DFT results

tetragonal SnCuO2 [P4mm], two-dimensional crystal, 2-layer stack by PBE+D3(BJ) => work function Φ 5.09 eV
(0 0 1) orthorhombic NbTa2C3 surface [Immm], thickness t = 18.9 Å by PBE => work function Φ 4.23 eV
(0 0 1) marcasite iron ditelluride surface [Pnnm], thickness t = 9.7 Å by PBE (remark: doubtful) => work function Φ 4.78 eV
orthorhombic platinum digermanide (PtGe2) [Pnnm], (0 1 0) slab, thickness t = 9.3 Å by PBE => work function Φ 4.68 eV
(11-20) trigonal AlNbHfC surface [P-3m1], thickness t = 8.0 Å by PBE => work function Φ 3.35 eV
(1 1 0) B2 FeAl surface, thickness t = 4.0 Å by PBE => work function Φ 4.39 eV
B2 PdAl [Pm-3m], (110) surface, 6.5 Å film by RPBE => work function Φ 4.59 eV
(0 0 1) monoclinic TiGeSi surface [C2/c], thickness t = 6.5 Å by WC => work function Φ 4.02 eV
CoFe [P2/c], (001) surface, 8.0 Å film by r2SCAN => work function Φ 4.35 eV
HfZrTiN3 [Imm2], (010) surface, 6.7 Å film by revPBE => work function Φ 2.05 eV
Fe2CoPd [P4/mmm], (110) surface, 3.8 Å film by PBEsol => work function Φ 4.74 eV
(1 0 1) tetragonal diiron boride surface [I4/mcm], thickness t = 4.8 Å by LDA => work function Φ 4.32 eV [expt.: Fe2B (I4/mcm): work function 3.3 eV]
(1 1 1) CaF2-type cobalt disilicide surface, thickness t = 12.3 Å by revPBE => work function Φ 4.86 eV [expt.: CoSi2 (Fm-3m): work function 4.4 eV (approximate mid-value of reported values)]
rhombohedral carbon (C) [R-3m], two-dimensional crystal, 1-layer by LDA => work function Φ 4.49 eV [expt.: C (graphene monolayer, P63/mmc): work function 4.47 eV (monolayer, UPS)]
(0001) rhombohedral Mo3W surface [R-3m], thickness t = 4.6 Å by PBE => work function Φ 3.90 eV
(0 1 0) orthorhombic GeSi4C surface [Imm2], thickness t = 7.3 Å by MS2 => work function Φ 4.81 eV